DFT results

Compound  Space group  Case  Theory  Remark  Result  experiment
Zn2BVAs4  I-4, No. 82  Si_B center, 1 in 4  PBEsol  -  lattice constant a 5.405 Å; lattice constant c 10.91 Å; mean distance from the doped site to its 4 nearest neighbours 2.355 Å; change in volume per atom 2.534 %  -
β1-divanadium hydride  -  -  PBE  -  lattice constant a 4.433 Å; lattice constant b 2.954 Å; lattice constant c 4.453 Å  a = 4.457, b = 3.002, c = 4.476 Å (powder, 300 K, on the paper's own axes)
TiSSe  -  atomically thin sheet  PBE  -  lattice constant a 3.472 Å; height between the outermost atoms 2.967 Å  -
AuSn  Cmcm, No. 63  under -1.5% of biaxial strain in the (11-20) plane  PBEsol  -  lattice constant a 4.442 Å; lattice constant b 7.397 Å; lattice constant c 5.451 Å  -
bcc Fe  Im-3m  -  PBEsol  -  lattice constant a 2.787 Å  a = 2.86 Å (bcc, 298 K)
O3-NaTiO2  -  -  PBE  -  lattice constant a 2.999 Å; lattice constant c 16.61 Å  a = 3.045, c = 16.262 Å (295 K, powder diffraction)
Ca2Pb3Sn3  P-4m2, No. 115  -  PBEsol  -  lattice constant a 4.793 Å; lattice constant c 9.525 Å  -
ReSSe  P-1  Cl substituting for S (site 1 of 2), 8.33% Cl  PBE+D3(BJ)  -  lattice constant a 6.475 Å; lattice constant b 6.587 Å; lattice constant c 6.945 Å; mean distance from the doped site to its 3 nearest neighbours 2.562 Å; change in volume per atom 0.485 %  -
Sr5CdO6  Pmmm, No. 47  La_Sr center (site 3 of 3), 1 in 10  PBEsol  -  lattice constant a 3.638 Å; lattice constant b 5.052 Å; lattice constant c 10.85 Å; mean distance from the doped site to its 6 nearest neighbours 2.452 Å; change in volume per atom 2.488 %  -
CdSnF6  R-3  Ga substituting for Cd, 1 in 4  r2SCAN  doubtful  lattice constant a 5.204 Å; lattice constant c 14.79 Å; mean distance from the doped site to its 6 nearest neighbours 1.942 Å; change in volume per atom -2.393 %  -
ordered Sn0.375Si0.125Ge0.5  P-43m, No. 215  -  r2SCAN  -  lattice constant a 5.978 Å  -
YScInN3  P3m1, No. 156  -  r2SCAN  -  lattice constant a 3.339 Å; lattice constant c 8.015 Å  -
ordered Si0.5Ge0.5  Pmma, No. 51  -  PBEsol  -  lattice constant a 3.924 Å; lattice constant b 3.934 Å; lattice constant c 5.554 Å  -
FeNi4  C2/m, No. 12  -  PBE  -  lattice constant a 7.905 Å; lattice constant b 3.541 Å; lattice constant c 5.588 Å  -
ordered AlP0.75As0.25  R3m, No. 160  Te_As center, 1 in 4  PBE  -  lattice constant a 3.945 Å; lattice constant c 38.69 Å; mean distance from the doped site to its 4 nearest neighbours 2.685 Å; change in volume per atom 1.049 %  -
ordered W0.5Mo0.5N  P6_3/mmc, No. 194  -  r2SCAN  -  lattice constant a 2.853 Å; lattice constant c 11.49 Å  -
ε-Au3In  -  Ga_In center, 25% Ga  r2SCAN  -  lattice constant a 4.642 Å; lattice constant b 6.043 Å; lattice constant c 5.194 Å; mean distance from the doped site to its 12 nearest neighbours 2.924 Å; change in volume per atom -1.166 %  -
ordered In0.4Ga0.6Sb  C2, No. 5  Zn_Ga center (site 2 of 2), 1 in 9  r2SCAN  -  lattice constant a 14.05 Å; lattice constant b 6.287 Å; lattice constant c 9.945 Å; mean distance from the doped site to its 4 nearest neighbours 2.631 Å; change in volume per atom -0.402 %  -
WC  R3m  -  rev-vdW-DF2  -  lattice constant a 2.953 Å; lattice constant c 16.63 Å  -
ordered ZnS0.5Se0.5  P3m1, No. 156  -  PBE  -  lattice constant a 3.951 Å; lattice constant c 19.41 Å  -
In3Al2P2As3  R3m  -  r2SCAN  -  lattice constant a 4.139 Å; lattice constant c 50.66 Å; density 4.541 g/cm³; mean distance to the nearest neighbour 2.471 Å; shortest distance between two atoms 2.358 Å  -
MgCdSn2O6  R3  Ga substituting for Sn (site 1 of 2), 1 in 8  PBEsol  -  lattice constant a 5.368 Å; lattice constant c 14.38 Å; mean distance from the doped site to its 6 nearest neighbours 2.031 Å; change in volume per atom -1.393 %  -
In5AlP4As2  P3m1, No. 156  -  r2SCAN  -  lattice constant a 4.163 Å; lattice constant c 20.53 Å  -
Sr2TiNbO6  P4/mmm, No. 123  Sn_Ti center, 1 in 4  LDA  -  lattice constant a 5.579 Å; lattice constant c 3.944 Å; mean distance from the doped site to its 6 nearest neighbours 2.009 Å; change in volume per atom 1.704 %  -
K2H4PN  Pm, No. 6  Ba_K center (14-fold site), 1 in 8  PBE  -  lattice constant a 5.578 Å; lattice constant b 4.289 Å; lattice constant c 6.378 Å; mean distance from the doped site to its 14 nearest neighbours 3.343 Å; change in volume per atom 0.296 %  -
Ga4NPAs2  I-4  O substituting for N, 1 in 4  PBEsol  -  lattice constant a 5.359 Å; lattice constant c 10.46 Å; mean distance from the doped site to its 4 nearest neighbours 2.080 Å; change in volume per atom 0.999 %  -
ReRu  R-3m, No. 166  -  PBEsol  -  lattice constant a 2.705 Å; lattice constant c 13.25 Å; density 17.04 g/cm³; mean distance to the nearest neighbour 2.704 Å; shortest distance between two atoms 2.704 Å  -
ordered CrCl1.5Br1.5  -  atomically thin sheet  r2SCAN  -  lattice constant a 6.205 Å; mean distance to the nearest neighbour 2.414 Å; height between the outermost atoms 2.768 Å; mean distance from Cl to its 2 nearest neighbours 2.363 Å  -
pyrite-type platinum dibismuthide  Pa-3, No. 205  -  r2SCAN  -  lattice constant a 6.770 Å; density 13.12 g/cm³; mean distance to the nearest neighbour 2.799 Å; mean distance from Bi to its 4 nearest neighbours 2.856 Å  a = 6.69 Å (α cP12), density = 13.526 g/cm³ (pyrite, 298 K)
zinc-blende indium mononitride  -  -  PBE  -  lattice constant a 5.033 Å  a = 4.98 Å (cubic, 300 K)
half-Heusler lithium zinc phosphide  -  -  PBE  -  lattice constant a 5.747 Å; density 3.614 g/cm³; mean distance to the nearest neighbour 2.489 Å; shortest distance between two atoms 2.489 Å  a = 5.76 Å (filled zincblende)
In2GaN3  P3m1, No. 156  Cd_Ga center (site 1 of 2), 1 in 6  LDA  -  lattice constant a 3.410 Å; lattice constant c 16.64 Å; mean distance from the doped site to its 4 nearest neighbours 2.251 Å; change in volume per atom 1.528 %  -